Computed values

crystal	space group	system	method	remark	volume [Å^3/atom]	experimental value
trigonal ordered Cs0.5K0.5I	P-3m1, no. 164	-	r²SCAN	-	51	-
orthorhombic AlScO3	Imma, no. 74	-	PBEsol	-	9	AlScO3 (Pnma): volume = 9.30 Å³/atom (293 K, diffraction)
Ni2ZnGe	Fm-3m	at 6 GPa	PBEsol	-	11	-
tetragonal HfAl2PbO6	P4/mmm, no. 123	4 GPa	PET-OMat-S+D3(BJ) (machine-learned potential)	-	10	-
cubic Ga2CaLi	F-43m, no. 216	-	PET-MAD-S 1.6 (machine-learned potential)	-	19	-
tetragonal VBiPb2O6	P4/mmm, no. 123	-	PBEsol+U	not the ground state	14	VBiPb2O6 (Pc): volume = 16.36 Å³/atom (diffraction)
Ta	Im-3m	+2% biaxial strain in the (001) plane	PBEsol	-	18	unstrained Ta (Im-3m): volume = 18.06 Å³/atom (diffraction)
Zr6Al2CO	C2/m	-1.2% biaxial strain in the (001) plane	LDA	-	17	-
tetragonal TaLuO4	P-4m2, no. 115	2.5 GPa	MACE-MPA-0 (machine-learned potential)	-	11	TaLuO4 (P2/c) at ambient pressure: volume = 11.92 Å³/atom (diffraction)
In2PAs	Cm	-	PET-OMat-S (machine-learned potential)	-	28	-
cubic Ti	Fm-3m, no. 225	-	spline MEAM (force field)	-	18	Ti (P63/mmc): volume = 17.66 Å³/atom (diffraction)
tetragonal SnMgS2	P4/nmm, no. 129	6 GPa	rVV10	-	22	-
orthorhombic WTaSe4	Cmmm, no. 65	-	MACE-MPA-0 (machine-learned potential)	-	23	-
hexagonal BeAgSb	P6_3mc, no. 186	-	PBEsol	-	19	-
orthorhombic CrMoO6	Amm2, no. 38	+2.4% isotropic strain within the (001) plane	PET-OMAD-S (machine-learned potential)	-	14	-
rhombohedral W4HfC5	R-3m, no. 166	-	PET-OMat-S (machine-learned potential)	-	11	-
Cu3AsSe4	I-42m	-	PET-OMat-S (machine-learned potential)	-	22	-
GaAlSbAs	R3m	-	r²SCAN	-	26	-
orthorhombic Zr2O3S	Pmm2, no. 25	-	PBE	-	17	-
orthorhombic Mn2B2C	Cmcm, no. 63	-	PBE	-	8	-
Au2CuInSn	P3m1	-	PET-OMAD-S (machine-learned potential)	-	19	-
TiO2-II	Pbcn, no. 60	+1.5% isotropic strain within the (100) plane	GFN1-xTB (tight binding)	-	9	unstrained TiO2 (P42/mnm): volume = 10.41 Å³/atom (diffraction)
rhombohedral ordered Sn0.5Ge0.5	R-3m, no. 166	+3% isotropic strain within the (0001) plane	LDA	-	29	-
monoclinic Hf5C2N3	C2/m, no. 12	-3% isotropic strain within the (001) plane	PBE	-	12	-